Simulation summary

r²SCAN+rVV10 gives CsPuVSe4 [P21/m] an EFG V_zz (Cs) of 4.56 ×10²¹ V/m², an electric field gradient asymmetry η at the cesium nucleus of 0.98, a magnitude of the Cs quadrupole coupling constant of 0.378 MHz, a frequency of the uppermost Cs NQR line of 0.073 MHz, an EFG V_zz (V) of -5.20 ×10²¹ V/m² and an electric field gradient asymmetry η at the vanadium nucleus of 0.19. r²SCAN+U gives rhombohedral MnMgCa3O6 [R-3c] an average QTAIM charge of Ca of 1.58 e, an average QTAIM charge of Mg of 1.74 e, an average QTAIM charge of Mn of 1.93 e and an average QTAIM charge of O of -1.40 e. r²SCAN+rVV10 predicts that triclinic C6H7N3OS [P-1] has a 2p orbital population per C atom (occupied states) of 2.5, a normalized first moment of the occupied C 2p projected density of states about the VBM of -5.62 eV, a 1s orbital population per H atom (occupied states) of 0.5, a normalized first moment of the occupied H 1s projected density of states about the VBM of -6.99 eV, a 2p orbital population per O atom (occupied states) of 4.7 and a normalized first moment of the occupied O 2p projected density of states about the VBM of -3.55 eV. r²SCAN+U predicts that tetragonal Ta2PuRb2O7 [I4/mmm] has a Bader volume averaged over Rb sites of 24.4 Å^3, a Bader volume averaged over Pu sites of 18.4 Å^3, a Bader volume averaged over Ta sites of 9.3 Å^3 and a Bader volume averaged over O sites of 13.5 Å^3. r2SCAN predicts that Cu2GeTe2S [Imm2] has a density of states at the Fermi energy of 0.22 per eV per atom. HSE06 predicts that rhombohedral HfS2 [R-3m] has a calculated direct band gap of 2.77 eV, a calculated E_gap with SO coupling of 1.81 eV and a calculated smallest same-k valence-to-conduction gap with SOC of 2.77 eV. In experiments on HfS2 (CdI2-type layered hexagonal, P-3m1), the band gap is 2.01 eV (single crystal, 300 K, optical absorption). r2SCAN predicts that Hf4FeCoP2 [Pm] has a volume dependence of the magnetic moment, ∂ln m/∂ln V of 2.25 and a hydrostatic bulk modulus of 164 GPa. r²SCAN+rVV10 predicts that BiInSeS2 [P21/m] has an effective mass of electrons in the layer plane of 0.38 mₑ, an electron effective mass for density of states calculations of 0.59 mₑ, a 300 K effective density of conduction-band states N_C of 1.1e+19 per cm³, an energy difference between the first and second conduction bands of 0.47 eV, a m_h* of 0.94 mₑ and an in-plane m_h* of 0.92 mₑ. HSE06 predicts that monoclinic MoTa2Te6 [Cm] has a largest unsigned sphere-projected magnetic moment among molybdenum sites of 0.93 Bohr magnetons and a largest unsigned sphere-projected magnetic moment among tantalum sites of 0.14 Bohr magnetons. r2SCAN gives tetragonal Ni8Co [I4/mmm] an interband imaginary permittivity ε″ at 0.5 eV of 84, an interband imaginary permittivity ε″ at 0.75 eV of 46, an interband imaginary permittivity ε″ at 1 eV of 30, an interband imaginary permittivity ε″ at 1.25 eV of 31, an interband imaginary permittivity ε″ at 1.5 eV of 27 and an interband imaginary permittivity ε″ at 2 eV of 22. r2SCAN predicts that tetragonal In4LaCa5 [P4/mmm] has a formation enthalpy of -0.44 eV/atom. r2SCAN predicts that hexagonal Sn6Ag4Ba [P-6m2] has an EFG V_zz (Ba) of -1.60 ×10²¹ V/m², an electric field gradient asymmetry η at the barium nucleus of 0.00, a magnitude of the Ba quadrupole coupling constant of 9.16 MHz and a frequency of the uppermost Ba NQR line of 4.58 MHz. r²SCAN+rVV10 gives monoclinic In3ScY2Se6 [C2/m] an elastic stiffness constant C11 of 81.0 GPa, an elastic stiffness constant C12 of 21.9 GPa, an elastic stiffness constant C13 of 28.0 GPa, an elastic stiffness constant C22 of 81.0 GPa, an elastic stiffness constant C23 of 27.6 GPa and an elastic stiffness constant C33 of 81.2 GPa. r²SCAN+rVV10 gives monoclinic PdF5 [C2/c] a formation enthalpy of -1.14 eV/atom. r2SCAN gives CaMgAu2Ga [I-4m2] a Ca 3d contribution to N(E_F) in states per eV per Ca atom of 0.55, an Au 5d contribution to N(E_F) in states per eV per Au atom of 0.084, a Ga 4s contribution to N(E_F) in states per eV per Ga atom of 0.076 and a Ga 4p contribution to N(E_F) in states per eV per Ga atom of 0.69. r2SCAN gives orthorhombic Sn2Pt5Rh [Pbam] an EFG V_zz (Rh) of -4.92 ×10²¹ V/m², an electric field gradient asymmetry η at the rhodium nucleus of 0.32, an EFG V_zz (Sn) of 1.66 ×10²¹ V/m² and an electric field gradient asymmetry η at the tin nucleus of 0.45.